First-principles data

Crystal	Symmetry	Case	Method	Remark	Result	expt.
Mo2TiTaNb3	R-3m	(2+2) SL	GGA-PBEsol	-	formation enthalpy -0.1 eV atom⁻¹	-
CoSiGe	P4/nbm	(2+2) SL	r²SCAN	-	formation enthalpy -0.1 eV atom⁻¹	-
MnW2Ti	P4/nmm	-	r²SCAN-L	-	density of states N(E) averaged over approximately EF ± 0.4 eV 0.585 states/eV per atom	-
Pb2H2O2ClBr	P3m1	-	SCAN	-	threshold energy for strong absorption (10 per micrometer) 3.837 eV; reflectivity R(λ = 589 nm) 14.92 %; real refractive index (589 nm) 2.259; extinction coefficient k at 589 nm 0.000; real refractive index (193 nm) 1.866; extinction coefficient k at 193 nm 1.576	-
ZnMnZr2	P4/mmm	-	SevenNet-l3i5 (machine-learned potential)	-	volume 18 Å3/atom	-
Al2PSb	R-3m	-	WC	-	calculated band gap 0.0 eV	-
PdRuGd	Imma	-	GGA-PBEsol	-	net magnetization 2.3 μB per atom	-
WReLi4S6	R32	(2+2) SL	GGA-PBEsol	-	density of states N(E) averaged over approximately EF ± 0.4 eV 0.463 states/eV per atom	-
InNiCoMg	F-43m	-	OFR2	doubtful	volume 14 Å3/atom	-
SnAlTi6	P-6m2	(1+1) SL	r²SCAN	-	density of states N(E) averaged over approximately EF ± 0.4 eV 0.980 states/eV per atom	-
NiCo	P4/nmm	(4+4) SL	TM	-	calculated band gap 0.0 eV	-
CdCu2GeSe2S2	Fmm2	(1+1) SL	r²SCAN	-	hole eff. mass (directional harmonic avg.) 0.455 m_0	-
Fe3TiHfAs2	R3m	(1+1) SL	r²SCAN	-	volume 14 Å3/atom	-
Nb4Se3S3	P-1	(2+2) SL	PET-MAD-S 1.6 (machine-learned potential)	-	volume 20 Å3/atom	-
cubic BaZrO3	Pm-3m	-	HSE	-	volume 15 Å3/atom	volume 14.73 Å³/atom (diffraction)
SnHgSe2	-	sheet, two layers, parallel, Se over Sn	rVV10	doubtful	conduction band minimum below the vacuum level 4.5 eV	-
Bi2SnNi	P3m1	-	MACE-MPA-0 (machine-learned potential)	-	volume 32 Å3/atom	-
PtNiPd2Si2	P2_1/m	(4+4) SL	HSE	-	volume 14 Å3/atom	-
Rb2Pt3Se2S2	Cmmm	2 + 2 superlattice	WC	doubtful: it includes the strain energy of another functional's geometry	formation enthalpy -0.7 eV atom⁻¹	-
PtCoMoFe	P4/mmm	(2+2) SL	GGA-PBEsol	-	density of states N(E) averaged over approximately EF ± 0.4 eV 0.942 states/eV per atom; spin polarisation of the electronic states near the Fermi level -15.01 %; highest spin moment of any atom 2.595 μB	-
SrGeO3	Pm-3m	-	GGA-PBEsol	-	density of states N(E) averaged over approximately EF ± 0.4 eV 0.175 states/eV per atom	-
Mn2Ga2Se5	-	sheet	BEEF-vdW	not the ground state; doubtful: it includes the strain energy of another functional's geometry	formation enthalpy -0.5 eV atom⁻¹	-
BiInMnHf6	P-6	-	PBEsol+DMFT	-	max. long-lived d moment (PM state) 0.417 μB; largest unscreened (instantaneous) d-shell local moment 2.018 μB; mass enhancement m*/m 1.094	-
Ba2Au2GaSn	P21/c	2 + 2 superlattice	HSE	-	calculated band gap 0.0 eV	-
Pb2RuFeNb2Li2	P-4m2	(2+2) SL	r²SCAN	-	volume 16 Å3/atom	-
NiCoZrHf	Amm2	-	GGA-PBEsol	-	volume 16 Å3/atom	-
Ga2Pu	P6/mmm	-	GGA-PBEsol	-	density of states N(E) averaged over approximately EF ± 0.4 eV 1.954 states/eV per atom; spin polarisation of the electronic states near the Fermi level 69.91 %; highest spin moment of any atom 5.218 μB	-
1T-MnSe2	-	-	r²SCAN+rVV10	-	net magnetization 1.0 μB per atom	MnSe2 (P-3m1): saturation moment per atom 1.3 μB (monolayer, film, approximate, MBE-grown on GaSe-seeded GaAs)
IrNbSi	Pnma	-	r²SCAN+rVV10+SOC	-	volume 15 Å3/atom	volume 14.76 Å³/atom (diffraction)
ZnEuGe	P6_3/mmc	-	GGA-PBEsol	-	formation enthalpy -0.6 eV atom⁻¹	-
SrBaS6	C2	(1+1) SL	HSE	-	formation enthalpy -1.1 eV atom⁻¹	-
Ni2YSb	P6_3/mmc	-	PET-OMat-S (machine-learned potential)	-	formation enthalpy -0.6 eV atom⁻¹	-